First-principles data

ordered ZrGe0.5Si0.5Te4 in Pmmm
functional: PET-OMAD-S (machine-learned potential)
formation energy: -0.22 eV per atom

Al1 Hf2 Na1 O6 in P4/mmm
functional: DFT-r2SCAN
formation energy: -2.66 eV per atom

Si2TeS3 in C2
functional: DFT-PBE
formation energy: -0.46 eV per atom

Cd1 Pb3 Te4 in I4/mmm
functional: MACE-MPA-0 (machine-learned potential)
formation energy: -0.38 eV per atom

Ca2 I3 P1 Sn1 in P4/mmm
functional: MS2
formation energy: -1.11 eV per atom

N2 Ta1 V1 in P-6
functional: DFT-PBEsol
remark: doubtful: it includes the strain energy of another functional's geometry
formation energy: -1.34 eV per atom

IrTe2 in C2/m
functional: r2SCAN+rVV10
remark: doubtful: it includes the strain energy of another functional's geometry
formation energy: -0.36 eV per atom

O6 Sc2 Si1 Zn1 in P-6m2
functional: MACE-MPA-0 (machine-learned potential)
formation energy: -2.79 eV per atom

O4 Sr1 V1 Zn1 in I4mm
functional: DFT-PBEsol
remark: doubtful: it includes the strain energy of another functional's geometry
formation energy: -2.16 eV per atom

ZnSc2O4 spinel
functional: DFT-PBE
remark: doubtful: it includes the strain energy of another functional's geometry
formation energy: -2.89 eV per atom

Ga2 Te5 in I4/m
functional: DFT-PBE
formation energy: -0.25 eV per atom

TaSnSe4 in P2/m
functional: PET-OMAD-S (machine-learned potential)
remark: doubtful: it includes the strain energy of another functional's geometry
formation energy: -0.55 eV per atom

PtAg in P63/mmc
functional: DFT-PBE
remark: doubtful: it includes the strain energy of another functional's geometry
formation energy: -0.02 eV per atom

Al1 Ga5 Sb6 in Cm
functional: PBE+D3
formation energy: -0.15 eV per atom

Al1 O6 Sn2 Ta1 in P4/mmm
functional: MACE-MPA-0 (machine-learned potential)
formation energy: -2.26 eV per atom

As1 O4 Ta1 in Pnna
functional: DFT-r2SCAN
formation energy: -2.28 eV per atom

Be2 Ge1 Li2 S1 in P4mm
functional: DFT (LDA)
formation energy: -0.49 eV per atom

F10 Hf1 Pb3 in Pmmm
functional: BLYP
remark: doubtful: it includes the strain energy of another functional's geometry
formation energy: -2.99 eV per atom

Ag3Sb in Pmm2
functional: DFT-PBEsol
formation energy: 0.07 eV per atom
observed: formation enthalpy 1.13 kJ/mol (powder, EMF of galvanic cells against temperature)

Ag1 B2 Co1 Er1 in I-4m2
functional: DFT-r2SCAN
remark: doubtful: it includes the strain energy of another functional's geometry
formation energy: 0.00 eV per atom

Sn2SbI in P3m1
functional: SCAN
formation energy: -0.11 eV per atom

Cu3In5 in Pm
functional: PET-OMat-S (machine-learned potential)
formation energy: 0.07 eV per atom

Cu1 F1 Ge1 P1 in P4/mmm
functional: PET-MAD-S 1.6 (machine-learned potential)
formation energy: -0.58 eV per atom

Mg1 O2 Sn1 in P4mm
functional: MACE-MPA-0+D3(BJ) (machine-learned potential)
formation energy: -1.93 eV per atom

PtNiGeSi in Pmn21
functional: DFT-PBEsol
remark: doubtful: it includes the strain energy of another functional's geometry
formation energy: -0.51 eV per atom

In2Ga2As3Sb in Pm
functional: PBE+D3(BJ)
remark: doubtful: it includes the strain energy of another functional's geometry
formation energy: -0.14 eV per atom

rutile HfO2
functional: LAK
remark: doubtful: it includes the strain energy of another functional's geometry
formation energy: -3.94 eV per atom
observed: HfO2 (monoclinic, P21/c): formation enthalpy -1113 kJ/mol (298 K)

Al1 C4 Si1 Ta6 in P-6m2
functional: optB88-vdW
formation energy: -0.64 eV per atom

CSiO4 in F-43m
functional: DFT-PBE
formation energy: -1.65 eV per atom

Br1 H3 Li4 O3 in P21/m
functional: DFT-PBE
formation energy: -1.61 eV per atom

Mo2 N3 V1 in P63/mmc
functional: SevenNet-0 (machine-learned potential)
formation energy: -0.69 eV per atom

GeBiSbSe4 in R3m
functional: revPBE+D3(BJ)
remark: doubtful: it includes the strain energy of another functional's geometry
formation energy: -0.10 eV per atom